DFT results

Within DFT-HSE06, Ga4Ag3PdSrBa in I212121, #24 (uniaxially strained by +3% along [001]) is found to have a volume per atom of 22.7 Å3/atom. Within DFT-r2SCAN, Ir2As3N in P21, #4 is found to have an electron band mass of 0.36 mₑ. GaCdNb4C2 in P-6m2, #187 was studied in DFT-PBEsol, where its DOS near EF (about ±0.2 eV) equals 0.384 states/eV per atom. Within vdW-DF2, ordered AlAs0.375Sb0.625 in R3m, #160 (under 8 GPa) is found to have a calculated Eg^dir of 0.859 eV. ordered In0.6Al0.4Sb0.6As0.4 in Cm, #8 (under 1.5 GPa) was studied in vdW-DF-C09, where its calculated Eg^dir equals 0.209 eV. KAgO2 in Pmmm was studied in DFT-HSE06, where its volume per atom equals 16.1 Å3/atom. When unstrained LiLa2RuO6 (P21/c) is measured, the ordered moment is 2.2 μB (for Ru, give or take 0.2, by neutron diffraction). LiLa2RuO6 in P21/c (+2% uniaxial strain along [100]) was studied in DFT-PBEsol, where its max. atomic spin moment ms equals 1.869 Bohr magnetons, its total energy per atom referenced to zero strain equals 1.915 meV per atom and its uniaxial stress (+ tensile, − compressive) equals 2.726 GPa. Lu2ScAlO6 in C2/m (+1.5% uniaxial strain along [010]) was studied in DFT-PBEsol, where its volume per atom equals 11.1 Å3/atom. Cu2C3S3 in P-1, #2 was studied in PET-MAD-S 1.6 (machine-learned potential) (remark: without LO-TO splitting), where its highest-frequency Γ mode without LO–TO splitting equals 1424 cm-1. Ag2CoSc3 in Cmmm, #65 ((001)-plane biaxial strain: -1.2%) was studied in DFT-r2SCAN, where its lattice parameter a equals 4.578 Å, its unit-cell edge length b equals 13.69 Å, its c lattice constant equals 6.928 Å, its ρ_calc equals 6.267 g/cm³, its average nearest-neighbor distance equals 2.767 Å and its distance from scandium to the closest atom in its first coordination shell equals 2.671 Å. Within DFT-r2SCAN, CuSrSb in P4/nmm, #129 is found to have a calculated band gap of 0.00 eV. Within DFT-HSE06, thortveitite (Sc2Si2O7) in C2/m (at 7.5 GPa) is found to have a calculated band gap of 6.57 eV. Within vdW-DF-cx, YScTl2Te4 in P2/m (remark: doubtful: the gap is so narrow that the bands may be crossed or inverted) is found to have a calculated Eg^dir of 0.213 eV. Ba2HfSe4 in I4/mmm was studied in PET-MAD-S 1.6 (machine-learned potential), where its wavenumber of the lowest-lying optical phonon at the Brillouin zone centre (negative if imaginary) equals 42.94 cm-1. Zn4Cd2S2TeSe3 in Cm, #8 (+2% axial strain along [001] at fixed cross-section) was studied in DFT-PBEsol, where its hole effective mass (harmonic mean over directions) equals 0.221 mₑ, its total energy per atom referenced to zero strain equals 2.517 meV per atom and its uniaxial stress (+ tensile, − compressive) equals 1.880 GPa. Ti5Al3 in Cmmm was studied in rSCAN, where its calculated band gap equals 0.00 eV. Within DFT-r2SCAN, Zn2OS in I-42d, #122 is found to have a volume per atom of 15.3 Å3/atom. ordered In0.25Ga0.75P in P3m1, #156 was studied in PBEsol+D3(BJ), where its E_f equals -0.27 eV/atom. Within DFT-PBEsol, Cu2Mg2Ca3As4 in P-3m1, #164 is found to have an optical absorption threshold at 10 per micron of 1.835 eV, an optical reflectance for 589 nm light of 47.59 %, a refractive index at 589 nm of 5.028, an extinction coefficient κ (λ = 589 nm) of 1.427, a refractive index at 193 nm of 1.185 and an extinction coefficient κ (λ = 193 nm) of 2.204. When InPd (Pm-3m) is measured, the formation enthalpy is -122.8 kJ/mol (powder, 320 K, liquid-tin solution calorimetry). InPd in P6/mmm, #191 was studied in DFT-HSE06, where its E_f equals -0.67 eV/atom. ordered Mg0.25Cd0.25Zn0.5S in I-42m, #121 ((001) plane strained biaxially by +2.25%, remaining dimensions unchanged) was studied in DFT-HSE06, where its calculated Eg^dir equals 2.996 eV, its hole effective mass (harmonic mean over directions) equals 0.478 mₑ, its total energy per atom referenced to zero strain equals 8.804 meV per atom and its mean biaxial stress (tension positive) equals 2.901 GPa. Within WC, PbNb5 in Cmmm, #65 (shear strain of +3.6% between the [001] and [100] directions) is found to have a calculated band gap of 0.00 eV. Cr6HfP4 in P-6m2, #187 was studied in MACE-MPA-0 (machine-learned potential), where its G_VRH equals 76.80 GPa, its Young's modulus E in the Hill approximation equals 200.7 GPa, its elastic stiffness constant C11 equals 278.7 GPa, its elastic stiffness constant C12 equals 132.7 GPa, its elastic stiffness constant C13 equals 139.9 GPa and its elastic stiffness constant C33 equals 198.6 GPa. Within DFT-r2SCAN, H8Mn3P2O12 in P21/c, #14 (remark: not the ground state) is found to have a max. atomic spin moment ms of 4.407 Bohr magnetons.